First-principles data

We ran HSE06@PBE on SI (space group No. 41) and found that its calculated E_g^dir is 2.404 eV.
When K2ClBr (space group No. 166) (-3% equibiaxial strain in (0001)) is calculated with PBE0@PBE, the calculated E_g^dir is 6.590 eV.
When the indium aluminum nitride InAl2N3 (space group No. 36) (+2% equibiaxial strain in (001)) is calculated with GLLB-SC, the calculated E_g^dir is 3.473 eV.
We ran r2SCAN on w-BN (space group P63mc) (-1% uniaxial strain along [11-20]) and found that its calculated E_g^dir is 8.943 eV. Measurements on BN (hexagonal (layered), P63/mmc) find a smallest direct gap of 6.42 eV (film, 300 K, photocurrent excitation spectroscopy).
When the hafnium zirconium titanium oxide HfZrTi2O8 (space group No. 8) (+2.25% [010]/[100] shear strain) is calculated with PBEsol, the calculated E_g^dir is 3.002 eV.
When Li2N2S3O3 (space group No. 5) (-1% uniaxial deformation along [100]) is calculated with r2SCAN0+D4, the calculated E_g^dir is 2.662 eV.
We ran PBEsol on Li2GeO3 (space group No. 36) (-1.6% equibiaxial strain in (001)) and found that its calculated E_g^dir is 3.836 eV. As measured, unstrained Li2GeO3 (Cmc21) has an optical gap of 6.0 eV.
We ran HSE06 on cubic K2SnCl6 (+2.25% biaxial strain parallel to (001), zero out-of-plane strain) and found that its calculated E_g^dir is 3.817 eV.
When YScSi2O7 (space group No. 5) (+2.4% equibiaxial strain in (001)) is calculated with HSE03, the calculated E_g^dir is 6.214 eV.
We ran HSE06 on the tantalum vanadium oxide Ta3VO10 (space group No. 6) and found that its calculated E_g^dir is 3.076 eV.
When GeSi5N8 (space group No. 6) is calculated with PBE0@PBE, the calculated E_g^dir is 6.347 eV.
We ran GW (G₀W₀@LDA) on cristobalite-type BPO4 (space group I-4) (-3% biaxial strain in the (001) plane) and found that its calculated E_g^dir is 10.77 eV.
We ran TASK on the gallium antimonide GaSb (-2.4% uniaxial deformation along [001]) and found that its calculated E_g^dir is 1.050 eV. Experiment gives unstrained GaSb (F-43m) a band gap of 0.67 eV (direct).
We ran LDA on 2H-WSe2 (space group No. 194) (-1% equibiaxial strain in (0001)) and found that its calculated E_g^dir is 1.754 eV. As measured, unstrained WSe2 (2H, P63/mmc) has a smallest direct gap of 1.73 eV.
When the lead zirconium tin oxide Pb2ZrSnO6 (space group No. 123) (with the lattice vectors of Ba2ZrSnO6) is calculated with HSE06@PBE, the calculated E_g^dir is 3.538 eV.
When 4H-SnSe2 (space group P63mc) is calculated with LDA (remark: doubtful: the gap is so narrow that the bands may be crossed or inverted), the calculated E_g^dir is 0.381 eV. As measured, SnSe2 (CdI2 type (C6), P-3m1) has a smallest direct gap of 1.62 eV (direct transition, optical absorption).